| Crystal | Symmetry | Theory | Remark | Result | expt. |
|---|---|---|---|---|---|
| Pd overlayer on Ir(111) | - | VASP (RPBE) | - | mean d-band energy -2.02 eV; minimum energy change for swapping with a second-layer atom 0.57 eV; OH adsorption energy relative to the scaling line 0.05 eV; overpotential for ORR 0.709 V; HER overpotential 0.01 V | - |
| AlHF2 | C2/c, #15 | HSE06 hybrid DFT | - | calculated Eg 7.56 eV | - |
| CsBaInTe3(010) | Cmcm, #63 | r2SCAN+rVV10 | - | ionization potential 3.52 eV | - |
| Na2ZrO3 | C2/m, #12 | r2SCAN+rVV10 | - | theoretical density 4.18 g/cm3; energy above the lowest-energy combination of other phases -173 meV per atom; energy of cohesion 5.65 eV/atom | Na2ZrO3 (C2/c): density = 4 g/cm³ |
| 4H-SiC, doped with 10^18.34 cm⁻³ Al, grown at 1500 °C with anion share 1 | - | Our DFT code (r2SCAN) | - | decimal logarithm of the hole number density per cubic centimetre 17.71; supersaturation expressed as a chemical potential difference -1.05 eV | - |
| LaNiGa(101) | Pnma, #62 | RPBE | - | RPBE molecular adsorption energy of N2 -0.43 eV | - |
| TiN on nitride planes Al·Al·Al·Al·Al·Al·Al·Al·Al·Al on GaN at −2.2% strain, In in channel plane 2 | - | Our DFT code (LDA) | planes in order from the GaN | 2DEG density 19.4 10¹²/cm²; minimum intralayer buckling δ_min of the nitride planes 0.58 Å; 2D electron gas depth 3.48 Å; subband splitting ΔE 1.08 eV | - |
| tetragonal BaSnF4 | - | r2SCAN meta-GGA | - | calculated direct band gap 4.06 eV | - |
| AcIrGaSn2 | P4/nmm | BEEF-vdW | - | net spin moment 0.00 μB/atom | - |
| YInF6 | P21/m, #11 | r2SCAN+rVV10 | - | theoretical density 5.70 g/cm3; energy above the lowest-energy combination of other phases 8 meV per atom; energy of cohesion 5.22 eV/atom | - |
| YPdGa(101) | Pnma, #62 | RPBE | - | H adsorption energy (RPBE) -0.42 eV | - |
| Sc6WO12 | R-3, #148 | HSE06 hybrid DFT | - | calculated direct band gap 4.92 eV; theoretical density 5.00 g/cm3; energy above the lowest-energy combination of other phases 4 meV per atom | - |
| BaCuAs | P63/mmc, #194 | r2SCAN meta-GGA | - | formation energy -0.91 eV/atom | - |
| Li2GeO3 | C2/m, #12 | r2SCAN meta-GGA | - | calculated Eg 5.29 eV | Li2GeO3 (Cmc21): optical gap = 6.0 eV |
| LaPtAgPbSn(001) | P4/nmm, #129 | RPBE | relaxed again to a volume 8% larger than its try's | C adsorption energy (RPBE) 4.06 eV; E_ads of CH3 (RPBE) 1.61 eV; RPBE-calculated ΔE_ads(C) − ΔE_ads(CH3) 2.45 eV | - |
| KTlO | C2/m, #12 | r2SCAN+rVV10 | - | net spin moment 0.00 μB/atom | - |
| GaP doped to 10^18.5 cm⁻³ with carbon and heat-treated at 500 °C following growth at 1000 °C in 10^−2 bar of hydrogen with the anion chemical potential a fraction 0.2 of the way from the anion-poor to the anion-rich limit | - | VASP (PBEsol) | - | decimal logarithm of the hole number density per cubic centimetre 18.41; acceptor ionization energy 0.0392 eV; supersaturation expressed as a chemical potential difference 0.676 eV | - |
| YBiO2Br2 | P21/m, #11 | HSE06 hybrid DFT | - | calculated direct band gap 4.69 eV | - |
| strained W–6Os (glide component −1%, normal component +1%) | - | VASP (PBE) with frozen cores | - | shear modulus G 160 GPa; C′ 165 GPa; Peierls-Nabarro (P-N) stress τPN 0.0959 GPa | - |
| Ba2MgGe2 | P4/mbm | r2SCAN meta-GGA | - | calculated Eg 0.00 eV | - |
| ErNiC2 | Amm2, #38 | r2SCAN meta-GGA | - | formation energy -0.46 eV/atom | - |
| α-UO3(10-10) | P-3m1, #164 | r2SCAN+rVV10 | - | ionization potential 7.83 eV | - |
| Ge-doped (10^17.9 cm⁻³) GaAs alloyed with 5% GaP and grown at 1000 °C with an anion share of 0.7 | - | VASP (PBEsol with hybrid band edges) | - | decimal logarithm of the hole number density per cubic centimetre 16.77; acceptor ionization energy 0.0406 eV; supersaturation expressed as a chemical potential difference -0.643 eV | - |
| NaBrO3 | P213, #198 | HSE06 hybrid DFT | - | calculated Eg 6.35 eV | optical gap = 4.85 eV (single crystal, fundamental absorption, indirect transitions, optical absorption) |